Compound  Symmetry  System  experimental value  Theory  Remark  Result
Ba₃GeS₄O  R3m, no. 160  -  -  PBEsol  -  mean electronic relative permittivity 4.959; long-wavelength refractive index (mean over directions) 2.227; birefringence (extraordinary less ordinary index) -0.197
TiTaAl₂  P2/m, no. 10  -  -  SG4  -  density of states within about 0.2 eV of the Fermi level 0.899 states/eV per atom; mean Fermi velocity 2.805 10⁵ m/s
NbPt₂  Immm, no. 71  [010] axis strained uniaxially by +1%  -  HISS  -  density of states within about 0.2 eV of the Fermi level 0.382 states/eV per atom; mean Fermi velocity 8.517 10⁵ m/s; energy relative to the unstrained cell 1.031 meV/atom; uniaxial stress, positive in tension 2.387 GPa
ordered Mg₀.₅Zn₀.₅S  I4̄2d, no. 122  under an applied pressure of 2 GPa  -  PBEsol  -  static permittivity 7.5
Ru₂CoAl₄  R3̄m, no. 166  -  -  PET-OMat-S (machine-learned potential)  -  lowest optical phonon at the zone centre (negative if imaginary) 98.09 cm⁻¹
WCoNiSi₃  Pmm2, no. 25  -  -  r2SCAN  -  density of states within about 0.4 eV of the Fermi level 0.573 states/eV per atom
ScBiSb₂Se₂Te₄  Pm, no. 6  -  -  r²SCAN+D3(BJ)  -  energy of formation -0.59 eV/atom
Cs₅H₃F₂  C2/m, no. 12  -1.2% equibiaxial strain in (001)  -  PET-MAD-S 1.6 (machine-learned potential)  -  energy relative to the unstrained cell 0.739 meV/atom; mean in-plane stress, positive in tension -0.340 GPa
ReFe₂Ni  P4/mmm, no. 123  under an applied pressure of 2.5 GPa  -  PBEsol  doubtful: it relaxed to a cell whose proportions differ from the given one's by over 8%  volume 11.1 Å³/atom
manganese aluminum  P4/mmm, no. 123  -  -  rVV10  -  volume 12.8 Å³/atom
calcium selenate  Pmn2₁, no. 31  -  -  r2SCAN  -  lowest optical phonon at the zone centre (negative if imaginary) 81.81 cm⁻¹; mean lattice thermal conductivity at 300 K 1.717 W/(m K); mean lattice thermal conductivity at 300 K with a single isotope of each element 1.721 W/(m K)
Na₂RbPS₄  I4̄2m, no. 121  -  -  PET-OMat-S (machine-learned potential)  -  shear modulus (Hill average) 10.12 GPa; Young's modulus (Hill average) 26.25 GPa; elastic constant C11 45.80 GPa; elastic constant C12 15.32 GPa; elastic constant C13 14.06 GPa; elastic constant C33 24.81 GPa
DyMn₂GeSi  I4mm, no. 107  in the unit cell of LaMn₂GeSi  -  PBEsol  -  net moment 1.73 μB/atom
AgSiSb  R3m, no. 160  -  -  vdW-DF3-opt2  -  computed smallest direct gap 1.446 eV
Rb2PtSe2  Immm  +1.2% biaxial strain in the (100) plane  -  SOGGA  -  computed smallest direct gap 1.546 eV
Nb10FeRe  I4/mmm  -  -  PBEsol  -  bulk modulus 196 GPa
YPd₂Ga  P6₃/mmc, no. 194  under an applied pressure of 9 GPa  -  r2SCAN  without LO-TO splitting  top optical phonon 216 cm-1
Zn2AsN3  Cmc21  -  -  HSE06  -  computed band gap 3.00 eV
Ba₂Ca₂BiTe₂Br  I4/mmm, no. 139  -  -  SCAN+rVV10  -  energy of formation -1.72 eV/atom
Sn₂Be₂SSe₃  P3m1, no. 156  -  -  PBEsol  -  lowest optical phonon at the zone centre (negative if imaginary) -27.76 cm⁻¹
L12 CoPt₃  -  -  saturation moment per atom = 0.61 μB  r2SCAN  -  net moment 0.77 μB/atom
LaPtGe₂Sn  I4mm, no. 107  -  -  rev-vdW-DF2  -  lowest optical phonon at the zone centre (negative if imaginary) 48.13 cm⁻¹
Heusler MnCo₂Si  Fm3̄m, no. 225  +1% equibiaxial strain in (001)  -  PET-OMat-S (machine-learned potential)  without LO-TO splitting  top optical phonon 301 cm-1
rutile vanadium dioxide  -  -0.75% equibiaxial strain in (110)  -  rev-vdW-DF2  -  net moment 0.33 μB/atom